Simulation summary

HSE run on MgGeO3 (C2/m) finished: theoretical bandgap energy = 4.55 eV; vs experiment: MgGeO3 (Pbca): optical gap 5.68 eV (polycrystal, 295 K, diffuse reflectance)